Simulation summary

## CsSm2CuSe4 in Cmcm, gap: HSE06, wavelength: 589, thickness: 500
DFT (r2SCAN) results
remark: 4f levels left out
theoretical Kane parameter E_p for the transition across the lowest direct bandgap: 0.00 eV

## Ga(NO2)(NO3)4 in C2
r2SCAN+rVV10 results
atomic volume: 12.2 Å^3/atom
observed: volume 12.78 Å³/atom (173 K, diffraction)

## Nd2Ti2O5Se2 in I4/mmm
hybrid DFT (HSE06) results
remark: 4f levels left out
theoretical VBM–CBM gap: 1.29 eV

## alpha-copper(II) orthovanadate
r2SCAN+U results
ΔH_f: -1.64 eV per atom

## TaVB4 in P6/mmm
r2SCAN+rVV10 results
ΔH_f: -0.74 eV per atom

## HfAuAl in P-6m2
DFT (r2SCAN) results
crystallographic density D_x: 12.38 g/cm^3
energy relative to the most stable decomposition products: 30 meV atom⁻¹
cohesive energy: 5.06 eV per atom
DOS at the Fermi level: 0.43 per eV per atom

## Pd6B in C2/c, oxygen interstitial defect (O_i)
DFT (r2SCAN) results
O binding energy (one added atom): -0.72 eV
change in cell volume induced by one extra oxygen atom: 13.1 Å³
M_tot(host cell + one O atom) − M_tot(host cell): 0.00 μB

## Nb3Ru4Zn in P4/mmm, (312) surface
DFT (r2SCAN) results
work function φ: 3.94 eV

## kesterite CZGeS
r2SCAN+rVV10 results
crystallographic density D_x: 4.46 g/cm^3
energy relative to the most stable decomposition products: -7 meV atom⁻¹
cohesive energy: 3.86 eV per atom
observed: Cu2ZnGeS4 (orthorhombic, Pmn21): density 4.37 g/cm³ (experimental density)

## KGdZnTe3 in Cmcm
DFT (r2SCAN) results
crystallographic density D_x: 5.24 g/cm^3
energy relative to the most stable decomposition products: 16 meV atom⁻¹
cohesive energy: 3.47 eV per atom

## Cu5Ag3 in P4/mmm
DFT (r2SCAN) results
shear modulus: 29 GPa
elastic modulus (E): 82 GPa

## Zr3GeC in Cmcm
DFT (r2SCAN) results
magnetization M: 0.00 μ_B/atom